Simulation summary

In experiments on Au (Fm-3m), the volume is 16.96 Å³/atom (diffraction). Within PBEsol, fcc gold is found to have a volume of 17 Å³ per atom.

Ge1 O6 Si2 in C222, #21 (uniaxial [001] strain of +3%) was studied in HSE06@PBE, where its computed smallest direct gap equals 6.489 eV.

sodium tetrathioantimonate in I-43m, #217 was studied in PBEsol, where its hole mass (harmonic mean over directions) equals 0.933 m_e.

Within LDA, ordered SrI0.25Cl1.75 in Pm, #6 is found to have an elastic Debye temperature of 233.5 K.

ordered TaS0.5Se1.5 in R3m, #160 (+3% biaxial (0001) strain at constant perpendicular cell length) was studied in PBE+D3(BJ), where its energy relative to the unstrained cell equals 23.14 meV/atom and its mean in-plane stress, positive in tension equals 5.746 GPa.

Within LDA, B8 Cr1 W1 in C2/m, #12 ((010) biaxial strain, ε = +2.4%) is found to have a density of states within about 0.2 eV of the Fermi level of 0.108 states/eV per atom.

Within PBE, ordered Ge0.5Si0.5O2 in C2, #5 is found to have an energy of formation of -2.2 eV per atom.

Within Stillinger-Weber (force field), Hg2SeTe in P-4m2 (+3.6% shear strain between [110] and [001]) is found to have an energy relative to the unstrained cell of 2.472 meV/atom and a shear stress of 0.718 GPa.

Mo2 Ta1 W5 in Pm, #6 (+2% biaxial (010) strain at constant perpendicular cell length) was studied in PBEsol, where its mean distance to the nearest neighbour equals 2.750 Å, its shortest distance from W to its first shell of neighbours equals 2.744 Å and its longest distance from W to its first shell of neighbours equals 2.842 Å.

Experimentally, unstrained BN (hexagonal, P63/mmc) has a band gap of 5.8 eV (298 K). Within mBJ, w-boron nitride in P6_3mc, #186 ((10-10) biaxial strain, ε = +0.5%) is found to have a computed band gap of 6.7 eV.

Within PBE, cesium hexabromoselenate(IV) in Fm-3m, #225 is found to have a volume of 38 Å³ per atom.

hafnium(IV) silicate in P2, #3 was studied in PBE, where its computed smallest direct gap equals 4.804 eV.

Within PET-OMAD-S (machine-learned potential), Ti4B3C in Pm is found to have an energy of formation of -0.9 eV per atom.

ordered Cs0.6Na0.4Br in I4/mmm, #139 was studied in PET-MAD-S 1.6 (machine-learned potential) (remark: without LO-TO splitting), where its top optical phonon equals 159 cm⁻¹.

Within PBEsol, PtPd2Ni3Si3 in Pm is found to have a density of states within about 0.2 eV of the Fermi level of 0.239 states/eV per atom.

Within PBE, AlCu in P63/mmc is found to have a density of states within about 0.2 eV of the Fermi level of 0.428 states/eV per atom, a mean Fermi velocity of 9.601 10⁵ m/s, a Drude plasma energy (mean over directions) of 9.028 eV, a Drude plasma energy (in the basal plane) of 9.283 eV, a resistivity times mean free path, ρλ (mean over directions) of 6.711 10⁻¹⁶ Ω m² and a resistivity times mean free path, ρλ (in the basal plane) of 6.614 10⁻¹⁶ Ω m².

Cs1 Lu1 O8 S2 in C2/m, #12 (+1.5% biaxial (100) strain at constant perpendicular cell length) was studied in PBE+D3, where its computed smallest direct gap equals 5.543 eV.

Within PBEsol, Co1 Fe9 Pt2 in P2/m, #10 is found to have a density of states within about 0.4 eV of the Fermi level of 0.824 states/eV per atom, a spin polarisation near the Fermi level of -39.34 % and a largest spin moment on one atom of 2.746 μB.

ordered Cd0.5Zn0.5Te in P3m1, #156 ((0001) biaxial strain, ε = -2.4%) was studied in PBE, where its energy relative to the unstrained cell equals 9.293 meV/atom and its mean in-plane stress, positive in tension equals -1.938 GPa.

When unstrained ScPO4 (I41/amd) is measured, a = 6.574, c = 5.791 Å (diffraction). When unstrained ScPO4 (tetragonal, I41/amd) is measured, the density is 3.7 g/cm³. Within PBEsol, xenotime-type scandium(III) phosphate ((001) biaxial strain, ε = +0.5%) is found to have a lattice constant a of 6.618 Å, a lattice constant c of 5.771 Å, a density of 3.678 g/cm³, a mean distance to the nearest neighbour of 1.649 Å, a shortest distance from P to its first shell of neighbours of 1.546 Å and a longest distance from P to its first shell of neighbours of 1.546 Å.

Within MACE-MPA-0 (machine-learned potential), Cr3PO7 in R3m (remark: without LO-TO splitting) is found to have a top optical phonon of 1032 cm⁻¹.

Al1 Ga1 O3 in R-3, #148 was studied in PBE, where its volume equals 9 Å³ per atom.

Experiment gives MoSeS (P3m1) a band gap of 1.96 eV (film, 1 layer, 13 K, scanning tunnelling spectroscopy). MoSeS in P-6m2 was studied in GFN1-xTB (tight binding) (remark: doubtful: it relaxed to a cell whose proportions differ from the given one's by over 8%), where its computed band gap equals 0.7 eV.

Within PBE+D3(BJ), litharge (plumbous oxide) ((001) biaxial strain, ε = -1.5%) is found to have a lowest optical phonon at the zone centre (negative if imaginary) of 82.10 cm⁻¹.

WMoS3Se in P3m1 (+1.6% biaxial strain in the (0001) plane, other dimensions held) was studied in LDA, where its energy relative to the unstrained cell equals 7.450 meV/atom and its mean in-plane stress, positive in tension equals 4.426 GPa.

Cu2 Fe1 Se3 in P-6m2, #187 was studied in MACE-MPA-0 (machine-learned potential) (remark: not the ground state), where its energy of formation equals 0.0 eV per atom.

Within PBE, Mo1 Nb1 O9 W1 in P4mm, #99 (cell parameters taken from WMoIrO9) is found to have a computed band gap of 0.0 eV.

Within PBEsol, ordered Cd0.75Zn0.25Se in Cm, #8 ((010) biaxial strain, ε = -1%) is found to have a longest distance from Cd to its first shell of neighbours of 2.646 Å and a strain normal to the (010) plane of 1.118 %.

Si4 Ti3 V1 in Pm, #6 (at 10 GPa) was studied in PBEsol, where its longest distance from Ti to its first shell of neighbours equals 2.679 Å and its change in volume equals -5.378 %.

In the lab, Ni (Fm-3m) shows a saturation moment per atom of 0.6 μB (fcc). nickel in Fm-3m, #225 was studied in PBEsol, where its net moment equals 0.7 μB per atom.

Within r²SCAN+D4, ordered InP0.5As0.5 in I-42d, #122 (uniaxial [001] strain of +1%) is found to have a computed smallest direct gap of 0.575 eV.

ordered Ba0.5Sr0.5ZrO3 in Amm2, #38 ((001) biaxial strain, ε = +1%) was studied in PBEsol, where its mean electron mass equals 0.54 electron masses.